Measurements on CaCu2Si2 (I4/mmm) find a volume of 16.32 Å³/atom (diffraction). Calculations on CaCu2Si2 (space group I4/mmm) with DFT (PBE) yield a volume of 16.5 Å³/atom.

With DFT (PBEsol), we obtain for Hf2ZrC2N (space group P-3m1) a lowest optical phonon at the zone centre (negative if imaginary) of 103.0 cm⁻¹, a resistivity from phonons at 300 K (in the basal plane) of 9.059 μΩ cm, a resistivity from phonons at 300 K (along c) of 15.53 μΩ cm, an electron-phonon coupling constant λ of 0.283 and an electrons' mean free path at 300 K of 15.54 nm.

Measurements on unstrained LiF (Fm-3m) find a thermal conductivity of 14.09 W/(m K) (300 K), a thermal conductivity of 0.1 W/(cm K) (273 K, lattice part, isotopically pure 7Li) and a thermal conductivity of 11.3 W/(m K) (300 K). Calculations on LiF (space group Fm-3m) (+1% biaxial strain in the (111) plane) with DFT (PBEsol) yield a mean lattice thermal conductivity at 300 K of 12.11 W/(m K), a lattice thermal conductivity across the c axis at 300 K of 12.02 W/(m K), a lattice thermal conductivity along the c axis at 300 K of 12.29 W/(m K) and a mean lattice thermal conductivity at 300 K with a single isotope of each element of 12.18 W/(m K).

With Vashishta (force field), we obtain for InP (indium phosphide) (-0.75% (111) biaxial strain) an energy relative to the unstrained cell of 1.191 meV/atom and a mean in-plane stress, positive in tension of -1.017 GPa.